Simulation summary

Compound & Symmetry & Case & experiment & Theory & Result \\
\hline
PbSc2B2O7 & #155 & +2% uniaxial strain along [0001] & - & r2SCAN meta-GGA & computed minimum direct band gap 4.703 eV \\
Mo2Se3Te & Pmm2 & -1.5% biaxial strain in the (010) plane & Mo2Se3Te (alloy, P63/mmc): optical gap = 1.42 eV (1 layer, photoluminescence peak) & HSE06@PBE & computed minimum direct band gap 1.212 eV \\
MgGa2GeN4 & I-4 & -0.75% biaxial strain in the (001) plane & - & GGA-PBE & V/N 12 Å3/atom \\
lanthanum cobalt oxide La2CoO4 & #139 & +1% biaxial strain in the (001) plane & - & GGA-PBEsol & lattice parameter a 3.805 Å; c-axis length 12.56 Å; ρ 7.320 g/cm³; mean nearest-neighbour (NN) spacing 2.119 Å; shortest Co–neighbor distance in the first coordination shell 1.902 Å; longest Co bond length in the first coordination shell 1.902 Å \\